DFT results

With DFT (LDA), we obtain for the (010) surface of Pd₂RhIr (#12) (8.1-Å-thick slab) a DOS near EF (about ±0.2 eV) of 1.611 states/eV per atom. Calculations on Ta2NbWO8 (Imm2) with DFT-PBEsol yield a unit-cell edge length a of 6.952 Å, a unit-cell edge length b of 6.956 Å, a c of 5.714 Å, a ρ of 9.214 g/cc, a mean nearest-neighbor separation of 1.993 Å and a mean bond length at the Ta site for 6-fold coordination of 2.050 Å. Calculations on Bi₂MnTe₄ (#166) with DFT (LDA) yield a volume per atom of 30.1 Å³ per atom. Experimentally, it has a volume of 31.69 Å³/atom (diffraction). With LDA (VWN), we obtain for a slab model of the (10-10) surface of MoTaN₂ (approximately 7 Å thick, with As on the outermost N sites) a DOS near EF (about ±0.2 eV) of 0.580 states/eV per atom. Calculations on a sheet of MoSTe (P3m1) (2 layers) with PBE+D3(BJ) (remark: doubtful) yield a conduction band minimum below the vacuum level of 5.76 eV. Calculations on a (010) film of IrNiSi2 (about 12 Å thick (on the ordered crystal's own axes)) with DFT-PBE yield a unit-cell edge length a of 3.319 Å, a unit-cell edge length b of 5.418 Å, a mean nearest-neighbor separation of 2.327 Å and a thickness excluding van der Waals radii of 10.77 Å. With DFT-PBEsol, we obtain for the (001) surface of β-tin silicon (9.8-Å-thick slab) a mean nearest-neighbor separation of 2.421 Å, a film thickness measured between the outermost atomic centers of 8.764 Å and a shortest interatomic distance d_min of 2.393 Å. Calculations on Mn substituting for Hg (next to 3 S and 1 Te) in Hg3S2Te (P3m1) (1 in 12) with DFT (r2SCAN) yield a unit-cell edge length a of 4.316 Å, a c of 10.65 Å, an average nearest-neighbor distance at the 4-coordinate dopant site of 2.543 Å and a volume change per atom of -1.441 %. With DFT-PBEsol, we obtain for the (10-10) surface of AlSc₂Ga₃N₆ (#157) (9.9-Å-thick slab) a mean nearest-neighbor separation of 1.921 Å, a film thickness measured between the outermost atomic centers of 8.493 Å and a shortest interatomic distance d_min of 1.859 Å. With revPBE, we obtain for a two-dimensional crystal of W₃MoS₈ (remark: doubtful: it includes the strain energy of another functional's geometry) a mixing energy relative to isostructural WS₂ and MoS₂ sheets of -1.277 meV atom⁻¹. With PET-OMAD-S (machine-learned potential), we obtain for In₂PSb (#156) a GH of 21.21 GPa, an E_Hill of 55.74 GPa, an elastic tensor component C11 of 77.90 GPa, an elastic tensor component C12 of 39.03 GPa, an elastic tensor component C13 of 28.41 GPa and an elastic tensor component C33 of 103.1 GPa. With DFT (r2SCAN), we obtain for a two-dimensional crystal of PtSnS₂Se₂ (#6) (number of layers: 1) (remark: doubtful) a conduction band minimum below the vacuum level of 4.63 eV. With DFT-PBEsol, we obtain for the (10-10) surface of FePd (P63/mmc) (7.0 Å film) a computed band gap of 0.00 eV. Calculations on a sheet of Ge2C3 (R3m) (1 layer) with DFT (r2SCAN) (remark: doubtful: it includes the strain energy of another functional's geometry) yield an E_form of 0.82 eV/atom. Calculations on a sheet of W3Te2Se4 with HSE06+D3(BJ)-ATM yield a computed band gap of 1.94 eV. Calculations on the point defect Zn(Ga) in beta-gallium selenide (1/16 substitution) with DFT (LDA) (remark: doubtful) yield a net magnetic moment of the simulation cell (spin only) of 0.268 Bohr magnetons and a largest atomic spin magnetic moment of 0.035 Bohr magnetons. With DFT-PBEsol, we obtain for In₄Au (#12) an E_form of -0.07 eV/atom. With DFT-PBE, we obtain for the (100) surface of α-PbO2-type germanium dioxide (#60) (4.3-Å-thick slab) a conduction band minimum below the vacuum level of 5.83 eV. With DFT-PBEsol, we obtain for a sheet of Pb4SO3 (remark: doubtful) a direction-averaged hole mass mh (harmonic mean) of 0.512 m₀. With DFT-PBE, we obtain for TiGeSi (#13) a computed band gap of 0.00 eV. Calculations on Cs6KRbBr4I4 (C2/m) with PBEsol+D3(BJ) yield an electron band mass of 0.33 m₀. Calculations on TiZr₂HfN₄ (#25) with PET-MAD-S 1.6 (machine-learned potential) yield a bulk modulus B0 of 219 GPa. Calculations on the (101) surface of bismuth oxyselenide (#139) (7.5-Å-thick slab) with DFT-PBE yield a mean nearest-neighbor separation of 2.326 Å, a film thickness measured between the outermost atomic centers of 5.867 Å and a shortest interatomic distance d_min of 2.170 Å. Calculations on wurtzite AlP (P63mc) with SevenNet-l3i5 (machine-learned potential) yield a volume per atom of 20.9 Å³ per atom.